[WC] TaAu (Cmme): mean atomic volume = 17.5 Å³/atom
[r²SCAN] SrHN (I4mm): mean atomic volume = 14.3 Å³/atom
[PBEsol+D3] Mg5SeTe4 (I-4m2), -2% biaxial strain in the (001) plane: mean atomic volume = 31.2 Å³/atom
[r2SCAN+SOC] Ru2CuPtO8 (Immm), -1.5% biaxial strain in the (100) plane: mean atomic volume = 10.2 Å³/atom
[r²SCAN] TiTaRu4Al2 (P4/mmm): mean atomic volume = 14.2 Å³/atom
[MEAM (force field)] Si5C (I-4m2): mean atomic volume = 16.8 Å³/atom
[r²SCAN] In5Ga2Sb3As4 (R3m), -1.2% uniaxial strain along [0001]: mean atomic volume = 29.4 Å³/atom
[HSE06] MgCu4P2 (P42/mnm), -2.4% biaxial strain in the (001) plane: mean atomic volume = 13.5 Å³/atom
[WC] Ti4RhPd (P4/mmm): mean atomic volume = 15.3 Å³/atom
[HISS] NiGe (P4/nmm), -1.5% biaxial strain in the (110) plane: mean atomic volume = 12.3 Å³/atom; vs measured: unstrained NiGe (Pnma): volume = 13.40 Å³/atom (diffraction)
[TM] WMoIrRu (Pmmm): mean atomic volume = 14.7 Å³/atom
[MACE-MPA-0 (machine-learned potential)] L12 TiCo3, -3.6% biaxial strain in the (111) plane: mean atomic volume = 11.1 Å³/atom; vs measured: unstrained TiCo3 (Pm-3m): volume = 11.80 Å³/atom (diffraction)
[r2SCAN+D4] CdS (P42/mnm): mean atomic volume = 26.3 Å³/atom; vs measured: CdS (F-43m): volume = 24.81 Å³/atom (diffraction)
[SevenNet-l3i5+D3(BJ) (machine-learned potential)] BaCaBiF (P4/nmm): mean atomic volume = 31.4 Å³/atom
[PBEsol] M'-YTaO4, +1% biaxial strain in the (100) plane: mean atomic volume = 12.2 Å³/atom; vs measured: unstrained YTaO4 (P2/c): volume = 12.21 Å³/atom (diffraction)
[SevenNet-l3i5+D3(BJ) (machine-learned potential)] Kr (Pm-3n): mean atomic volume = 52.0 Å³/atom